Computed values

With DFT-r2SCAN, we obtain for NbCu4 (I4/m) a volume of 12.8 Å3/atom. With MEAM (force field), we obtain for Ti6NiAl (Pm-3) a volume of 16.2 Å3/atom. Calculations on intermetallic Zn4Cu3 (I4/mmm, no. 139) with DFT-HSE06 (remark: doubtful: it relaxed to a cell whose proportions differ from the given one's by over 8%) yield a volume of 13.4 Å3/atom. When unstrained CdGeP2 (I-42d) is measured, the volume is 22.15 Å³/atom (diffraction). Calculations on chalcopyrite cadmium germanium phosphide (I-42d, no. 122) (+1.6% biaxial strain in the (110) plane) with DFT-HSE06 yield a volume of 23.0 Å3/atom. Experiment gives Sb2Se3 (Pnma) a volume of 27.09 Å³/atom (diffraction). Calculations on rhombohedral antimony triselenide with rVV10 yield a volume of 28.2 Å3/atom. Calculations on the rubidium cadmium cobalt fluoride Rb4CdCo3F12 (P1, no. 1) with PBE+U yield a volume of 16.7 Å3/atom. Calculations on ZrSnSe2S2 (P-4, no. 81) (+2.4% biaxial strain in the (110) plane) with DFT-r2SCAN yield a volume of 32.2 Å3/atom. With DFT-PBEsol, we obtain for CaPdBN (P4/nmm, no. 129) (+2% biaxial strain in the (110) plane) a volume of 13.6 Å3/atom. Calculations on Al5Ga3P4As4 (P1, no. 1) with GFN1-xTB (tight binding) yield a volume of 17.7 Å3/atom. With MACE-MPA-0 (machine-learned potential), we obtain for Ag5Cu3 (P2/m) a volume of 15.8 Å3/atom. Calculations on intermetallic YbPd2Pt (P4/mmm, no. 123) (-1.6% biaxial strain in the (001) plane) with r²SCAN+D3(BJ)-ATM yield a volume of 16.5 Å3/atom. Calculations on Ga2B6N5P3 (P3m1, no. 156) with DFT-r2SCAN yield a volume of 9.5 Å3/atom.